LiCaAlF6 [P-31c] by rev-vdW-DF2 => c33 106 GPa, c44 51.2 GPa, c66 38.4 GPa
blue gold (AuIn2) by rVV10 => c33 68.6 GPa, c44 15.6 GPa, c66 15.6 GPa
bromargyrite (AgBr) by HSEsol => c33 71.8 GPa, c44 8.3 GPa, c66 8.3 GPa; vs experiment: C44 = 7.2 GPa (single crystal, 293 K, ultrasonic)
Cs2AgBiBr6 [Fm-3m] by revPBE => c33 18.8 GPa, c44 6.1 GPa, c66 6.1 GPa; vs experiment: C44 = 10.1 GPa (single crystal, 293 K, Brillouin light scattering)